DFT results

gamma-CuBr (space group F-43m) | PBEsol (remark: doubtful) | longitudinal wave velocity of the polycrystalline aggregate: 3.736 km s⁻¹ | aggregate shear-wave velocity V_S: 1.490 km s⁻¹ | Debye temperature derived from elastic moduli: 180.1 K; vs measured: longitudinal speed of sound = 3.33 km/s (single crystal, low temperature, resonant Brillouin scattering), Debye temperature = 163 K (from elastic constants, from the elastic constants measured by Hanson et al.)
BaCaHf2O6 (space group Fm-3m) | MACE-MPA-0 (machine-learned potential) | longitudinal wave velocity of the polycrystalline aggregate: 6.343 km s⁻¹ | aggregate shear-wave velocity V_S: 3.619 km s⁻¹ | Debye temperature derived from elastic moduli: 492.8 K
ordered Sn0.1Si0.4Ge0.5 (space group Cm) | GFN1-xTB (tight binding) | longitudinal wave velocity of the polycrystalline aggregate: 5.446 km s⁻¹ | aggregate shear-wave velocity V_S: 2.940 km s⁻¹ | Debye temperature derived from elastic moduli: 339.1 K
Cr3Si (space group Pm-3n) | PET-OMat-S (machine-learned potential) | longitudinal wave velocity of the polycrystalline aggregate: 8.039 km s⁻¹ | aggregate shear-wave velocity V_S: 4.665 km s⁻¹ | Debye temperature derived from elastic moduli: 682.9 K; vs measured: Cr3Si (Pm-3n): Debye temperature = 439 K (film, from parallel-resistor fit to resistivity curve, Bloch-Grüneisen resistivity fit)
Ba2ZrSnO6 (space group Fm-3m) | rigid-ion Morse (force field) | longitudinal wave velocity of the polycrystalline aggregate: 6.625 km s⁻¹ | aggregate shear-wave velocity V_S: 3.792 km s⁻¹ | Debye temperature derived from elastic moduli: 515.6 K
rocksalt scandium mononitride | MACE-MPA-0 (machine-learned potential) | longitudinal wave velocity of the polycrystalline aggregate: 9.808 km s⁻¹ | aggregate shear-wave velocity V_S: 6.204 km s⁻¹ | Debye temperature derived from elastic moduli: 899.9 K; vs measured: Debye temperature = 721 K
Ba2ZrTiO6 (space group Fm-3m) | SevenNet-l3i5 (machine-learned potential) | longitudinal wave velocity of the polycrystalline aggregate: 6.829 km s⁻¹ | aggregate shear-wave velocity V_S: 3.913 km s⁻¹ | Debye temperature derived from elastic moduli: 534.4 K
NaCd3 (space group Pm-3m) | PET-MAD-S 1.6 (machine-learned potential) | longitudinal wave velocity of the polycrystalline aggregate: 2.758 km s⁻¹ | aggregate shear-wave velocity V_S: 1.371 km s⁻¹ | Debye temperature derived from elastic moduli: 161.7 K
purple plague (AuAl2) | PET-OMat-S (machine-learned potential) | longitudinal wave velocity of the polycrystalline aggregate: 3.329 km s⁻¹ | aggregate shear-wave velocity V_S: 0.658 km s⁻¹ | Debye temperature derived from elastic moduli: 84.75 K; vs measured: Debye temperature = 297 K (CaF2 type, calorimetric, from 1.4-4.2 K heat capacity, low-temperature calorimetry)
C (carbon) (space group R-3) | r2SCAN | longitudinal wave velocity of the polycrystalline aggregate: 17.15 km s⁻¹ | aggregate shear-wave velocity V_S: 11.87 km s⁻¹ | Debye temperature derived from elastic moduli: 2159 K; vs measured: C (cubic, Fd-3m): transverse speed of sound = 12.31 km/s (298 K, quasi-isotropic); C (diamond, Fd-3m): longitudinal speed of sound = 18.2 km/s (298 K), Debye temperature = 1860 K
Li6MnCl8 (space group Fm-3m) | PET-OMat-S (machine-learned potential) | longitudinal wave velocity of the polycrystalline aggregate: 4.638 km s⁻¹ | aggregate shear-wave velocity V_S: 2.736 km s⁻¹ | Debye temperature derived from elastic moduli: 341.3 K
PdS (space group P63mc) | r2SCAN | longitudinal wave velocity of the polycrystalline aggregate: 4.031 km s⁻¹ | aggregate shear-wave velocity V_S: 1.068 km s⁻¹ | Debye temperature derived from elastic moduli: 135.8 K